{"compound": "MnFe3N4", "space_group": "Pmm2", "method": "DFT-PBEsol", "atomic volume [Å³ per atom]": 9.1}
{"compound": "SnPtHf6", "space_group": "P-3, trigonal", "method": "DFT-r2SCAN", "D(E) averaged from about 0.4 eV below to about 0.4 eV above EF [states/eV per atom]": 0.780}
{"compound": "CoPuC2", "space_group": "Amm2, orthorhombic", "system": "(001) plane strained biaxially by +1.5%", "method": "vdW-DF2", "theoretical band gap Eg [eV]": 0.00}
{"compound": "Li2O", "space_group": "Pnma", "system": "-1.5% biaxial strain in the (100) plane", "method": "DFT-HSE06", "d_max from Li to its first coordination shell [angstrom]": 2.079, "out-of-plane strain ε⊥ for the (100) orientation [%]": 0.557}
{"compound": "Pd2LiSb", "space_group": "Fm-3m, cubic", "system": "using the YPd2Sb cell parameters", "method": "DFT-PBEsol", "bulk modulus K [GPa]": 34}
{"compound": "Mo2C (molybdenum hemicarbide)", "space_group": "Pbcn, orthorhombic", "system": "(100) plane strained biaxially by +1%", "experiment": "unstrained Mo2C (Pbcn): band gap 0 eV (a metal, no gap)", "method": "HISS", "theoretical band gap Eg [eV]": 0.00}
{"compound": "Li2HAsS4", "space_group": "P1", "system": "on the lattice of Li2HPS4", "method": "DFT-r2SCAN", "direction-averaged hole mass mh (harmonic mean) [m_0]": 1.483}
{"compound": "SrAu2F12 (strontium hexafluoroaurate(V))", "space_group": "P-4m2, tetragonal", "method": "PBEsol+D3(BJ)", "remark": "doubtful: it includes the strain energy of another functional's geometry", "formation energy [eV atom⁻¹]": -1.39}
{"compound": "C3HClO3", "space_group": "P21/c, monoclinic", "method": "rVV10", "atomic volume [Å³ per atom]": 13.0}
{"compound": "LuInAl2O6", "space_group": "P4/mmm", "method": "rev-vdW-DF2", "formation energy [eV atom⁻¹]": -2.71}
{"compound": "AlGaN2", "space_group": "P3m1", "system": "at 3 GPa", "method": "mBJ", "theoretical lowest direct bandgap [eV]": 4.076}
{"compound": "C8H6Cl2N2", "space_group": "Pca21, orthorhombic", "method": "MS-PBEl", "direction-averaged hole mass mh (harmonic mean) [m_0]": 1.775}
{"compound": "Nb2MnS4Se2", "space_group": "P3m1, trigonal", "system": "alternating spin-up and spin-down (0001) planes", "method": "r2SCAN+rVV10", "D(E) averaged from about 0.4 eV below to about 0.4 eV above EF [states/eV per atom]": 0.395, "largest single-site spin moment (m_max) [Bohr magnetons]": 3.396}
{"compound": "PdCo4Sc5", "space_group": "P4/mmm, tetragonal", "system": "(001) plane strained biaxially by -3%", "method": "DFT-r2SCAN", "remark": "doubtful", "strain energy per atom [meV per atom]": 21.16}
{"compound": "Si2CGe", "space_group": "Cm", "system": "-1.5% biaxial strain in the (001) plane", "method": "DFT-r2SCAN", "atomic volume [Å³ per atom]": 14.8}
{"compound": "Sc3C2Ge", "space_group": "P63/mmc, hexagonal", "system": "(11-20) plane strained biaxially by -0.75%", "method": "MACE-MPA-0 (machine-learned potential)", "atomic volume [Å³ per atom]": 15.3}
{"compound": "Zn2Fe3Ho", "space_group": "P6/mmm, hexagonal", "method": "MVS", "theoretical band gap Eg [eV]": 0.00}
{"compound": "Al2AgPd6", "space_group": "Fmmm, orthorhombic", "method": "DFT-r2SCAN", "theoretical band gap Eg [eV]": 0.00}
{"compound": "CuO (copper monoxide)", "space_group": "P3221, trigonal", "method": "DFT (LDA)", "D(E) averaged from about 0.4 eV below to about 0.4 eV above EF [states/eV per atom]": 0.708}
{"compound": "WTa3Ge3", "space_group": "R3m, rhombohedral", "method": "TASK", "remark": "doubtful", "D(E) averaged from about 0.2 eV below to about 0.2 eV above EF [states/eV per atom]": 0.741}
{"compound": "NiIrFeV", "space_group": "Pmmm, orthorhombic", "method": "DFT-PBEsol", "remark": "doubtful", "formation energy [eV atom⁻¹]": -0.32}
{"compound": "Al2Ga2B3As7", "space_group": "R3m, rhombohedral", "method": "MACE-MPA-0 (machine-learned potential)", "formation energy [eV atom⁻¹]": -0.04}
{"compound": "IrBa", "space_group": "Pnma, orthorhombic", "method": "SCAN", "remark": "doubtful: it includes the strain energy of another functional's geometry", "energy relative to the R-3m phase [meV per atom]": 26.19}
{"compound": "ordered Sn0.5Ge0.5Se0.125S0.125Te0.75", "space_group": "Pm, monoclinic", "system": "(001) plane strained biaxially by +2%", "method": "DFT-HSE06", "cell length a [angstrom]": 7.491, "cell length b [angstrom]": 4.327, "cell parameter along the c axis [angstrom]": 14.22, "density [g cm⁻³]": 6.022, "mean NN distance [angstrom]": 2.807, "shortest Sn–neighbor distance in the first coordination shell [angstrom]": 2.770}
{"compound": "InPtTi6", "space_group": "Pm-3, cubic", "system": "under 1.5 GPa pressure", "method": "rev-vdW-DF2", "theoretical band gap Eg [eV]": 0.00}
{"compound": "Mg2Ni3Y3N2", "space_group": "R-3m, rhombohedral", "method": "DFT-r2SCAN", "formation energy [eV atom⁻¹]": -0.40}
{"compound": "WTiSe4", "space_group": "Cmmm", "method": "DFT (LDA)", "atomic volume [Å³ per atom]": 21.4}
{"compound": "Ni2Np", "space_group": "R-3m, rhombohedral", "method": "SCAN+rVV10", "remark": "doubtful: it includes the strain energy of another functional's geometry", "formation energy [eV atom⁻¹]": 0.02}
{"compound": "TiTa3C2", "space_group": "C2/m", "method": "PET-MAD-S 1.6 (machine-learned potential)", "formation energy [eV atom⁻¹]": -0.76}
{"compound": "PtCoCd2N", "space_group": "P4/mmm, tetragonal", "method": "PET-OMat-S (machine-learned potential)", "formation energy [eV atom⁻¹]": 0.18}
{"compound": "RuTi4Al5", "space_group": "P4/mmm", "method": "DFT-r2SCAN", "atomic volume [Å³ per atom]": 15.6}
{"compound": "ordered MoReS3.5Se0.5", "space_group": "P3m1, trigonal", "system": "under 0.5 GPa pressure", "method": "HSE06+D3(BJ)", "theoretical band gap Eg [eV]": 0.00}